Simulation summary

- Ti2MoVSi4 (No. 25): PET-OMAD-S (machine-learned potential) volume per atom 14.1 Å^3/atom
- ordered TiSi0.875Ge0.125 (No. 69): DFT (PBEsol) volume per atom 14.3 Å^3/atom
- TlAlPAs (No. 156): PET-OMat-S (machine-learned potential) volume per atom 25.8 Å^3/atom
- HfNBr (No. 59): PET-OMat-S+D3(BJ) (machine-learned potential) volume per atom 20.9 Å^3/atom; vs lab value: volume 21.12 Å³/atom (diffraction)
- YH2F (No. 123): DFT (PBEsol) volume per atom 19.3 Å^3/atom
- pyrite IrO2, biaxial ε_∥ = +2%, (111) plane: PET-OMat-S (machine-learned potential) volume per atom 10.3 Å^3/atom; vs lab value: unstrained IrO2 (P42/mnm): volume 10.68 Å³/atom (diffraction)
- BN (P-6m2), started as P-6m2: GFN1-xTB (tight binding) volume per atom 9.3 Å^3/atom; vs lab value: BN (F-43m): volume 5.91 Å³/atom (diffraction)
- Pb2HfTiO6 (R3m): DFT (PBEsol) volume per atom 13.2 Å^3/atom
- pyrochlore Lu2Ti2O7 (Fd-3m), -3% biaxial strain in the (001) plane: r2SCAN meta-GGA volume per atom 10.8 Å^3/atom
- MoReS4 (P-3m1), at 2 GPa: PBE+D3(BJ) volume per atom 16.5 Å^3/atom
- LaAgOTe (No. 156): DFT (PBE) volume per atom 26.4 Å^3/atom
- wurtzite LiF, external pressure of 6 GPa: LAK volume per atom 8.6 Å^3/atom; vs lab value: LiF (Fm-3m) at ambient pressure: volume 8.17 Å³/atom (diffraction)
- TiTaNbC3 (P3m1), +1.5% biaxial strain in the (10-10) plane: DFT-LDA volume per atom 10.7 Å^3/atom
- CuBiH4 (No. 65), external pressure of 1 GPa: DFT-LDA volume per atom 10.4 Å^3/atom
- GeBi3InTe7 (No. 156): rVV10 volume per atom 34.1 Å^3/atom
- ordered MoS0.25Se1.75 (No. 156): PBE+D3(BJ) volume per atom 19.4 Å^3/atom